DFT results

formula; space group; case; theory; remark; V/N [Å³/atom]; measured
NiV2; Fm-3m; -; AM05; -; 13.9; -
B2 ScAg; -; -; PET-OMAD-S (machine-learned potential); -; 19.3; volume 19.86 Å³/atom (diffraction)
orthorhombic Zr2CrSi6; C222, orthorhombic; -; PET-OMat-S (machine-learned potential); -; 15.1; -
cubic CsGeBr3; -; -; CHGNet 0.3.0 (machine-learned potential); -; 35.1; -
tetragonal Cd2SnGeAs4; I-4, tetragonal; -; WC; -; 27.0; -
MgCdZn2O4; P3m1; -; PBE; -; 13.4; -
monoclinic SnSi2O6; C2/c, monoclinic; (100)-plane biaxial strain: -1%; SevenNet-0 (machine-learned potential); -; 12.4; -
ScVSi2S2; P4mm; -; SevenNet-l3i5 (machine-learned potential); -; 16.2; -
monoclinic Ru4Ir; Cm, monoclinic; -1.5% uniaxial strain parallel to [010]; MACE-MPA-0 (machine-learned potential); -; 13.9; -
TiPd austenite; -; -; r2SCAN; -; 15.8; volume 16.08 Å³/atom (diffraction)
orthorhombic Sn2Cd2SeTe3; Pmm2, orthorhombic; -; rev-vdW-DF2; -; 28.9; -
cubic BaBiO3; Pm-3m, cubic; -; SevenNet-0 (machine-learned potential); -; 17.4; BaBiO3 (C2/m): volume 16.42 Å³/atom (diffraction)
Cd4S3Se; P3m1; -; r2SCAN+SOC; -; 26.2; -
triclinic AgPbF6; P-1, triclinic; -; LDA; doubtful: it relaxed to a cell whose proportions differ from the given one's by over 8%; 13.8; -
NaH6TeO6F; R3; -2.4% uniaxial strain along [0001]; PET-OMAD-S (machine-learned potential); -; 9.4; -
tetragonal SnZnTe2; I4/mcm, tetragonal; -; RPBE; -; 30.1; -